{"formula": "MnFe2Co3", "sg": "P4/mmm", "xc": "revTPSS", "site magnetic moment (max.) [μB]": 3.04, "magnetization [T]": 2.39, "absolute spin polarisation at the Fermi level [%]": 37, "E(lowest non-FM order) − E(FM) [meV per magnetic atom]": 147}
{"formula": "rubidium lithium iron fluoride (Rb₂LiFeF₆)", "sg": "Fm3̄m", "xc": "r2SCAN+U", "site magnetic moment (max.) [μB]": 4.10, "magnetization [T]": 0.00, "E(lowest non-FM order) − E(FM) [meV per magnetic atom]": -1}
{"formula": "palladium chromium titanium oxide (PdCrTiO₆)", "sg": "P4₂nm", "xc": "r²SCAN", "remark": "the magnetic order is undecided", "site magnetic moment (max.) [μB]": 1.63, "magnetization [T]": 0.00, "E(lowest non-FM order) − E(FM) [meV per magnetic atom]": -5}
{"formula": "γ-copper divanadate", "xc": "r2SCAN+U", "site magnetic moment (max.) [μB]": 0.72, "magnetization [T]": 0.00, "E(lowest non-FM order) − E(FM) [meV per magnetic atom]": -4, "expt.": "Cu2V2O7 (Fdd2): ordered moment = 0.93 μB (for Cu, neutron diffraction)"}
{"formula": "strontium nickel nitride (SrNiN)", "sg": "Pnma", "xc": "r²SCAN", "remark": "the magnetic order is undecided", "site magnetic moment (max.) [μB]": 0.60, "magnetization [T]": 0.07, "absolute spin polarisation at the Fermi level [%]": 15, "E(lowest non-FM order) − E(FM) [meV per magnetic atom]": -24}
{"formula": "gallium vanadium molybdenum oxide (GaV₂MoO₆)", "sg": "R3", "xc": "r²SCAN", "site magnetic moment (max.) [μB]": 1.54, "magnetization [T]": 0.00}
{"formula": "magnesium iron gallium oxide (MgFeGaO₄)", "sg": "P4₁22", "xc": "r2SCAN+U", "site magnetic moment (max.) [μB]": 4.00, "magnetization [T]": 0.00, "E(lowest non-FM order) − E(FM) [meV per magnetic atom]": -8}
{"formula": "Sr2LaIrO6", "sg": "R-3", "xc": "r²SCAN", "site magnetic moment (max.) [μB]": 0.89, "magnetization [T]": 0.16, "absolute spin polarisation at the Fermi level [%]": 100, "E(lowest non-FM order) − E(FM) [meV per magnetic atom]": 12}
{"formula": "iron aluminum germanide (Fe₄AlGe)", "sg": "P3m1", "xc": "OFR2", "site magnetic moment (max.) [μB]": 2.52, "magnetization [T]": 0.00, "absolute spin polarisation at the Fermi level [%]": 0.00, "E(lowest non-FM order) − E(FM) [meV per magnetic atom]": -19}
{"formula": "Y₆SbP₄", "sg": "Cmcm", "xc": "r²SCAN", "remark": "the magnetic order is undecided", "site magnetic moment (max.) [μB]": 0.07, "magnetization [T]": 0.03, "absolute spin polarisation at the Fermi level [%]": 20}
{"formula": "strontium platinum oxide (SrPt₂O₆)", "sg": "P3̄1m", "xc": "r²SCAN", "site magnetic moment (max.) [μB]": 0.32, "magnetization [T]": 0.00, "absolute spin polarisation at the Fermi level [%]": 0.00, "E(lowest non-FM order) − E(FM) [meV per magnetic atom]": -4}
{"formula": "Fe₆Co intermetallic", "sg": "R3̄m", "xc": "r²SCAN", "site magnetic moment (max.) [μB]": 2.88, "magnetization [T]": 2.53, "absolute spin polarisation at the Fermi level [%]": 60, "E(lowest non-FM order) − E(FM) [meV per magnetic atom]": 160}
{"formula": "aluminum chromium fluoride (AlCrF₆)", "sg": "Fm3̄m", "xc": "r2SCAN+U", "site magnetic moment (max.) [μB]": 2.40, "magnetization [T]": 0.00, "E(lowest non-FM order) − E(FM) [meV per magnetic atom]": -1}
{"formula": "SrV2H6", "sg": "P6/mmm", "xc": "r²SCAN", "site magnetic moment (max.) [μB]": 1.32, "magnetization [T]": 0.00, "E(lowest non-FM order) − E(FM) [meV per magnetic atom]": -214}
{"formula": "Ti3O5", "sg": "C2/m", "xc": "r²SCAN", "site magnetic moment (max.) [μB]": 0.23, "magnetization [T]": 0.00, "absolute spin polarisation at the Fermi level [%]": 0.00, "E(lowest non-FM order) − E(FM) [meV per magnetic atom]": -4}
{"formula": "Li₄Fe₃Ti₃Sb₂O₁₆", "sg": "P1", "xc": "r2SCAN+U", "site magnetic moment (max.) [μB]": 3.93, "magnetization [T]": 0.00, "E(lowest non-FM order) − E(FM) [meV per magnetic atom]": -9}